Crystal, Space group, Case, Method, λ, lab value
Sc2LiO3, "Immm, #71", spin-orbit: if heavy, linear response in r2SCAN, 0.42, -
Pd2Nb7Li3, "P4/mmm, #123", spin-orbit: if heavy, linear response in r2SCAN, 0.83, -
NiRuBe2, Fm-3m, spin-orbit: if heavy, linear response in r2SCAN, 0.49, -
Tm3S4, "Cmmm, #65", -, linear response in r2SCAN, 0.26, -
Y6N5, "C2/m, #12", -, linear response in r2SCAN, 0.23, -
ZrNb2, P63/mmc, -, linear response in r2SCAN, 0.91, -
Zr4N3H, "R3m, #160", -, linear response in r2SCAN, 0.39, -
Nb4Ta2C5N, "C2/m, #12", -, linear response in r2SCAN, 0.89, -
Mo2TiC2, "R-3m, #166", -, linear response in PBEsol, 0.70, -
Cu3Si, "P6_3/mmc, #194", -, linear response in r2SCAN, 0.28, -
TaTi2HfN4, "P-6m2, #187", -, linear response in r2SCAN, 0.67, -
GaY3N, "Pm-3m, #221", -, linear response in r2SCAN, 0.24, -
Tc7N, "R-3, #148", spin-orbit: if heavy, linear response in r2SCAN, 0.99, -
Be4Au3Pd, "Im-3m, #229", -, linear response in r2SCAN, 0.67, -
Ga3Rh, "Cmcm, #63", spin-orbit: if heavy, linear response in r2SCAN, 0.58, -
NbB2, R-3m, -, linear response in r2SCAN, 0.13, "NbB2 (P6/mmm): electron–phonon coupling constant = 0.36 (polycrystal, by McMillan's formula, McMillan formula from calorimetric Tc and Debye temperature)"
Sc8O7N, "Fm-3m, #225", -, linear response in r2SCAN, 0.55, -
Sc6O5N, "C2/m, #12", spin-orbit: if heavy, linear response in r2SCAN, 0.52, -
Tc5Si3, P4/mmm, spin-orbit: if heavy, linear response in r2SCAN, 0.51, -
Y3CO, C2/m, spin-orbit: if heavy, linear response in r2SCAN, 0.37, -
Li2Cu, Fmmm, spin-orbit: if heavy, linear response in r2SCAN, 0.33, -
Al2Y6N, "Fm-3m, #225", -, linear response in r2SCAN, 0.69, -
Zr5YN6, "C2/m, #12", -, linear response in r2SCAN, 0.72, -
VTiC2, "Pmmn, #59", -, linear response in PBEsol, 0.62, -